We ran r²SCAN on the (010) surface of NbW2MoSi8 (space group Cmmm) (7.9 Å film) and found that its electron work function is 4.5 eV.
We ran PET-OMAD-S (machine-learned potential) on a neutral vacancy on the silicon sublattice (next to 2 Si, 3 Ti and 4 Zr) in TiZrSi₂ (space group Pmn2₁, no. 31) (32-atom cell, chemical potentials of the pure elements) and found that its E_f is 2.5 eV.
We ran HSE06@PBE on a 2D form of α-stannous sulfide (space group Pnma, no. 62) (layer count 2) and found that its computed E_gap is 1.7 eV. As measured, SnS (orthorhombic monolayer, Pnma) has an optical gap of 1.4 eV (monolayer, UV-visible absorption).
When a (0001)-oriented lutecium surface (space group P6₃/mmc, no. 194) (10.7-Å-thick slab) is calculated with PET-MAD-S 1.6 (machine-learned potential), the surface energy is 1.2 J/m².
When a (112̄0)-oriented wurtzite cadmium monoxide surface (7.3-Å-thick slab) is calculated with HSE03, the ionization potential (IP) is 6.7 eV.
We ran PBE+D3(BJ) on a neutral vacancy on the selenium sublattice (site 2 of 5) in Hf₃SSe₅ (space group Cm, no. 8) (27-atom supercell) and found that its computed max. energy gap near E_F is 0.807 eV and its computed gap between the highest occupied and lowest unoccupied levels is 0.000 eV.
We ran DFT-LDA on ZrHfSr₂S₄O₂ (space group C2/m, no. 12) and found that its electron effective mass m* is 0.27 m_e.
We ran r2SCAN+D3(BJ) on GaLi₂PTe (space group P4/mmm, no. 123) and found that its density of states within about 0.4 eV of the Fermi energy is 0.213 states/eV per atom.
We ran PBE+D3(BJ) on a sheet of SnZnSe2 (space group R3m) (2 layers) and found that its electron effective mass m* is 0.43 m_e.
When a (100)-oriented Ga₅AsSb₄ surface (space group I4̄m2, no. 119) (8.7-Å-thick slab) is calculated with PET-MAD-S 1.6 (machine-learned potential), the surface energy is 0.6 J/m².
We ran PET-OMat-S (machine-learned potential) on VGaC₂ (space group R3m, no. 160) and found that its lowest optical-branch frequency at the BZ center (negative for an imaginary mode) is 137.1 1/cm.
When Mo₃WS₈ (space group Pmm2, no. 25) is calculated with HSE06@PBE, the computed E_gap is 1.4 eV.
We ran r²SCAN on lead zirconate titanate 50/50 (space group P4mm, no. 99) and found that its computed E_gap is 2.8 eV.
We ran DFT-LDA on HgCd₂Be₂Te₅ (space group R3m, no. 160) and found that its volume per atom is 28 A^3/atom.
When Al₂Ga₂InN₅ (space group R3m, no. 160) is calculated with GGA-PBEsol, the lattice parameter along the a axis is 3.208 Å and the c-axis length is 39.67 Å.
When a (100)-oriented In₃AsSb₂ surface (space group I4̄m2, no. 119) (6.8-Å-thick slab) is calculated with HSE06+D3(BJ), the CBM depth below vacuum is 4.2 eV.